Simulation summary

Compound  Space group  Theory  Mean atomic volume [Å³ per atom]  observed
In2Ga2PAs2Sb  Pmm2  GGA-PBEsol  26.1  -
AsNbPTa  Imm2  PET-OMAD-S (machine-learned potential)  16.3  -
PbHgTe2  P3m1  r2SCAN+D3(BJ)  38.3  -
Ca₃MgSe₄ (calcium magnesium selenide)  Pm3̄m  SevenNet-0 (machine-learned potential)  25.1  -
GeN₄SiZn₂  Pc  GGA-PBE  11.1  -
ZrSnGeSi3N8  Pm  GGA-PBE  12.8  -
ordered In₀.₅Ga₀.₅Se  P3m1  DFT-LDA  25.8  -
NaCl-type lutetium monobismuthide  -  GGA-PBE  30.2  -
AlGa₃SSeTe₂  P3m1  PET-OMAD-S+D3(BJ) (machine-learned potential)  24.9  -
cubic spinel zinc aluminum sulfide  -  GGA-PBEsol  17.7  volume = 17.88 Å³/atom (diffraction)
AsIn₃PSb  Cm  GGA-PBEsol  29.0  -
SnGe2SiO8  Pmmm  GGA-PBE  10.0  -
ordered Mg₀.₅Zn₀.₅F₂  Cmmm  GGA-PBE  11.8  -
YSc2AlGa2N6  Pmm2  PET-OMAD-S (machine-learned potential)  10.8  -
LaYAl₂O₆ (lanthanum yttrium aluminum oxide)  P4/mmm  r²SCAN  10.4  -
In5Ga3Te2Se2S4  P3m1  PBE+D3(BJ)  27.2  -